DFT results

crystal; symmetry; case; functional; remark; result; measured
PbCl2 (lead chloride); P3m1; -; r2SCAN; -; calculated band gap 3.16 eV; PbCl2 (orthorhombic, Pnma): band gap = 4.88 eV (298 K)
AlCuAgPt; Pmmm; ε_[001] = +3.6%, uniaxial; PBE; -; calculated band gap 0.00 eV; -
GaN (gallium nitride); -; -; PBEsol; -; "Hill shear modulus 108.2 GPa; Young's modulus (Voigt–Reuss–Hill average) 272.4 GPa; elastic stiffness coefficient c11 346.1 GPa; elastic stiffness coefficient c12 127.4 GPa; elastic stiffness coefficient c13 91.63 GPa"; shear modulus = 121 GPa (wurtzite, single crystal, indentation), Young's modulus = 308 GPa (single crystal), C11 = 390 GPa (wurtzite), C12 = 145 GPa (single crystal, 300 K), C13 = 106 GPa (wurtzite, single crystal, bulk)
Sn3N4 (tin nitride); I-43d; -; vdW-DF2; -; me* 0.15 m₀; -
tetragonal barium titanate; -; (100) biaxial strain, ε = +1.5%; PBE; -; "energy relative to the unstrained structure 3.526 meV per atom; average in-plane stress (tensile positive) 2.727 GPa"; -
TiSiO4 (titanium orthosilicate); I-4; -; PBE; -; lowest zone-center optical phonon frequency (negative if imaginary) 19.31 cm^-1; -
Zr2SrBaO6; Amm2; (001) biaxial strain, ε = -1.5%; HSE06@PBE; -; calculated band gap 5.19 eV; -
Si2As2O; Cmc21; -; PBE; -; me* 0.39 m₀; -
Mo2S3Se; -; 2D slab, +1% in-plane biaxial strain; PBE; -; me* 0.46 m₀; -
Pt2Ru2GeSi3; Pm; on the lattice of Pt2Ni2GeSi3; WC; -; N(E) within ~0.2 eV of EF 0.578 states/eV per atom; -
hexagonal zinc sulfide; -; (0001) biaxial strain, ε = -2.4%; Stillinger-Weber (force field); -; V/N 19.4 Å³/atom; unstrained ZnS (P63mc): volume = 19.81 Å³/atom (diffraction)
ZrO2; P42/nmc; +3.38% shear strain between [110] and [001]; PBEsol; -; "energy relative to the unstrained structure 1.272 meV per atom; shear stress τ 1.089 GPa"; -
W3MoS2Se6; P3m1; -1% uniaxial strain along [1-100]; PBE+D3(BJ); -; mean lateral strain ε_lat 0.172 %; -
GaIn2As3; Imm2; -; revPBE; -; lowest zone-center optical phonon frequency (negative if imaginary) 53.22 cm^-1; -
La2TiAlS6; P4/mmm; -; PBEsol; -; calculated band gap 0.00 eV; -
WS2 (tungsten disulfide); Pa-3; -; SCAN; doubtful: it includes the strain energy of another functional's geometry; energy difference ΔE with respect to the trigonal prismatic 2H phase 725.9 meV per atom; -
CuIr; Pm-3m; -; WC; doubtful; "N(E) within ~0.2 eV of EF 1.548 states/eV per atom; maximum spin magnetic moment on a single atom 0.378 μ_B"; -
rock-salt vanadium monohydride; Fm-3m; -; PBEsol; -; "N(E) within ~0.2 eV of EF 0.772 states/eV per atom; ⟨vF⟩ 3.112 10⁵ m/s"; -
Cd3Ni3Te4; Pm; -; r2SCAN+rVV10; -; N(E) within ~0.2 eV of EF 0.453 states/eV per atom; -
AlGa4As3Sb2; Cm; -; SevenNet-l3i5 (machine-learned potential); -; "Hill shear modulus 24.81 GPa; Young's modulus (Voigt–Reuss–Hill average) 64.18 GPa"; -
Ga6P2AsSb3; P3m1; -; PET-MAD-S 1.6 (machine-learned potential); -; lowest zone-center optical phonon frequency (negative if imaginary) 35.15 cm^-1; -
NiAs-type NiTe; P63/mmc; -; PBEsol; without LO-TO splitting; highest Γ-point phonon frequency 216 cm^-1; -
In4CuAg; I422; ε_[001] = +2%, uniaxial; PET-MAD-S 1.6 (machine-learned potential); -; V/N 21.1 Å³/atom; -
GeBi2Se2Te2; I-4m2; -; SevenNet-l3i5 (machine-learned potential); -; lowest zone-center optical phonon frequency (negative if imaginary) -102.4 cm^-1; -